Mg2CdCl6 (C2/m, monoclinic)
functional: PBE+D3(BJ)
unit-cell parameter a: 19.00 Å
b lattice parameter: 3.686 Å
length of lattice vector c: 6.232 Å
density ρ: 2.986 g/cm^3
average nearest-neighbor distance: 2.518 Å
β (conventional cell): 107.8 deg

ZrSi2N4 (Pm, monoclinic), +2% uniaxial strain along [100]
functional: PBE
unit-cell parameter a: 8.014 Å
b lattice parameter: 3.083 Å
length of lattice vector c: 7.847 Å
density ρ: 3.838 g/cm^3
average nearest-neighbor distance: 1.804 Å
shortest center-to-vertex distance in the Si coordination polyhedron: 1.707 Å

GaAlO3 (R32), +3.6% uniaxial strain along [0001]
functional: PBE
unit-cell parameter a: 4.908 Å
length of lattice vector c: 13.85 Å
density ρ: 4.991 g/cm^3
average nearest-neighbor distance: 1.923 Å
shortest center-to-vertex distance in the Al coordination polyhedron: 1.897 Å
maximum distance from Al to its first-shell neighbors: 2.021 Å

InGaPAs (P3m1, trigonal)
functional: PBEsol
unit-cell parameter a: 4.062 Å
length of lattice vector c: 20.14 Å
density ρ: 5.027 g/cm^3
average nearest-neighbor distance: 2.453 Å

La3NiGe6 (Cmcm, orthorhombic)
functional: PBE
unit-cell parameter a: 4.269 Å
b lattice parameter: 17.47 Å
length of lattice vector c: 12.24 Å

TaNbCN (R3m), -1% biaxial strain in the (0001) plane
functional: PBEsol
unit-cell parameter a: 3.094 Å
length of lattice vector c: 15.50 Å
density ρ: 11.63 g/cm^3
average nearest-neighbor distance: 2.171 Å
shortest center-to-vertex distance in the Ta coordination polyhedron: 2.146 Å
maximum distance from Ta to its first-shell neighbors: 2.233 Å

ordered AlP0.25As0.75 (Pmm2, orthorhombic)
functional: r2SCAN
unit-cell parameter a: 3.977 Å
b lattice parameter: 7.959 Å
length of lattice vector c: 5.620 Å
density ρ: 3.394 g/cm^3
average nearest-neighbor distance: 2.416 Å
shortest center-to-vertex distance in the Al coordination polyhedron: 2.381 Å

Au2CuSn3 (C2/m)
functional: PBEsol
unit-cell parameter a: 22.16 Å
b lattice parameter: 4.262 Å
length of lattice vector c: 5.364 Å
density ρ: 10.67 g/cm^3
average nearest-neighbor distance: 2.704 Å
β (conventional cell): 90.38 deg

TmLa6VNi2 (P4/mbm, tetragonal)
functional: PBE
unit-cell parameter a: 12.28 Å
length of lattice vector c: 3.750 Å

Ho5Ni2Sb (I4/mcm, tetragonal)
functional: PBE
unit-cell parameter a: 7.596 Å
length of lattice vector c: 13.27 Å
experiment: a = 7.579, c = 13.286 Å (diffraction)

WP2 (C2/m), -2.4% uniaxial strain along [001]
functional: r2SCAN
unit-cell parameter a: 8.499 Å
b lattice parameter: 3.216 Å
length of lattice vector c: 7.295 Å
density ρ: 9.324 g/cm^3
average nearest-neighbor distance: 2.378 Å
shortest center-to-vertex distance in the W coordination polyhedron: 2.435 Å
experiment: WP2 (alpha, monoclinic OsGe2-type, C2/m): a = 8.49, b = 3.162, c = 7.456 Å (single crystal, single-crystal X-ray diffraction, on the paper's own axes); unstrained WP2 (α, C2/m): density = 9.3 g/cm³

HfZr2TiO8 (Cmmm, orthorhombic), -2% biaxial strain in the (001) plane
functional: PBE
unit-cell parameter a: 6.676 Å
b lattice parameter: 6.705 Å
length of lattice vector c: 6.459 Å
density ρ: 6.166 g/cm^3
average nearest-neighbor distance: 2.016 Å
shortest center-to-vertex distance in the Zr coordination polyhedron: 2.086 Å